Sn2SiGe3 in P3m1, neutral Si-on-Sn antisite defect (Si_Sn) (site 1 of 4), supercell size: 36 atoms, reference: pure elements | r2SCAN (remark: doubtful: it includes the strain energy of another functional's geometry) | defect formation energy: -0.1 eV
Ge7Si in Amm2, neutral Si monovacancy (V_Si), Si-rich limit, 32-atom supercell | SevenNet-0 (machine-learned potential) | defect formation energy: 1.1 eV
WMoTe4 in P-6m2, substitutional Sb impurity at the Te site (Sb_Te) (next to 3 Mo), substitution level 1/16 | MACE-MPA-0 (machine-learned potential) (remark: doubtful: it includes the strain energy of another functional's geometry) | substitution energy: 1.0 eV
In2GaAl3N6 in P3m1, neutral H in an interstitial position (H_i), supercell size: 36 atoms, reference: pure elements | PBE | defect formation energy: 1.5 eV
MgCd2Zn2HgO6 in Cm | PBE+D4 (remark: doubtful: it includes the strain energy of another functional's geometry) | energy of formation: -1.3 eV per atom
La2SSe2(11-20) surface in P-6m2, 7.0-Å-thick slab | PBE | surface energy: 0.5 J/m²
Sn3ZnO4 in Pmm2 | LDA | mean electron mass: 0.49 electron masses
β-FeB in Pnma, (001) surface, 7.9 Å film | r2SCAN | theoretical band gap: 0.0 eV [measured: bulk FeB (Pnma): band gap = 0 eV (a metal, no gap)]
GaInAsBi(11-20) surface in P3m1, 8.7-Å-thick slab | PET-OMat-S (machine-learned potential) | surface energy: 0.3 J/m²
Mg6HgSn in P4/mmm, Zn substituting for Sn, 1 in 4 | PET-MAD-S 1.6 (machine-learned potential) | substitution energy: 0.6 eV
SnSi3C4 in Cm | PBEsol | density of states within about 0.4 eV of the Fermi level: 0.231 states/eV per atom
K3TaNb2O9 in Amm2 | r2SCAN | lattice constant a: 3.978 Å | lattice constant b: 17.07 Å | lattice constant c: 5.707 Å
ZrTa2Au in Ama2 | PBEsol | mean distance from Ta to its 14 nearest neighbours: 3.056 Å
3R-MoS2 in R3m, sheet, 1 monolayer | HSE06 | ionization potential: 6.3 eV [measured: MoS2 (2H monolayer, P63/mmc): ionisation energy = 6.02 eV (monolayer, UPS)]
MgLiP in P-62m | HSE06@PBE | theoretical band gap: 1.0 eV [measured: MgLiP (F-43m): optical gap = 2.43 eV (taken as a direct gap, at an unstated temperature)]
LuF3 in P-3m1, (11-20) surface, 7.7 Å film | PBE | surface energy: 0.4 J/m²
zinc-blende AlAs in F-43m, (110) surface, 8.1 Å film | PBE | ionization potential: 5.4 eV [measured: AlAs (F-43m): ionisation energy = 6 eV]
Sr2Sc2CAs2 in P-6m2, neutral Sc monovacancy (V_Sc) (3-fold site), supercell size: 28 atoms, reference: pure elements | PBEsol (remark: doubtful: the cell, or its vacuum, may be too small for this result) | defect formation energy: 0.7 eV
1T-SnSe2 in P-3m1, sheet, 4 layers | LDA | electron affinity: 5.6 eV [measured: SnSe2 (P-3m1): electron affinity = 5.18 eV (n-type)]
Mo6PtAl in Pm-3 | AM05 (remark: doubtful: the average over energy may be far from the value at the Fermi level itself, and can even change the other way) | density of states within about 0.4 eV of the Fermi level: 0.653 states/eV per atom
CrB-type CaSi(001) surface, 3.9-Å-thick slab | PW91 | density of states within about 0.2 eV of the Fermi level: 1.245 states/eV per atom
hexagonal close-packed Y, neutral C in an interstitial position (C_i), supercell size: 36 atoms, reference: pure elements | SCAN (remark: doubtful: it includes the strain energy of another functional's geometry) | defect formation energy: -0.8 eV
LaPdCu4 in R3m | PBEsol (remark: doubtful) | density of states within about 0.4 eV of the Fermi level: 0.441 states/eV per atom
HfWN2 in P3 | r2SCAN | density of states within about 0.4 eV of the Fermi level: 0.132 states/eV per atom
Ga2AsBi in R3m, neutral interstitial Ga (Ga_i), supercell size: 28 atoms, reference: pure elements | PBEsol (remark: doubtful: it includes the strain energy of another functional's geometry) | defect formation energy: 1.6 eV
MoSiC2 in P3m1, substitutional B impurity at the Si site (B_Si) (site 2 of 2), substitution level 1/8 | r2SCAN | density of states within about 0.4 eV of the Fermi level: 0.397 states/eV per atom
GeTiO3 in R-3, sheet, 2 layers | LDA | theoretical smallest direct gap: 1.712 eV
cuprite (Cu2O), (111) surface, 12.2-Å-thick slab | PBEsol | electron affinity: 4.3 eV [measured: Cu2O (cuprite, Pn-3m): electron affinity = 3.1 eV (300 K, approximate)]
GeSi2(11-20) surface in P3m1, film thickness: 7.8 Å, termination: H | PBEsol | ionization potential: 4.6 eV
CoCu3 in Cmcm | PBEsol | lattice constant a: 7.202 Å | lattice constant b: 7.031 Å | lattice constant c: 3.515 Å
Ti3NbN4 in Cmmm | GFN1-xTB (tight binding) | bulk modulus: 241 GPa
In2AlSb2As in P3m1, substitutional Cd impurity at the In site (Cd_In) (next to 3 As and 1 Sb), 25% Cd substitution | r2SCAN (remark: doubtful) | net spin moment of the cell: 0.001 μB | largest spin moment on one atom: 0.000 μB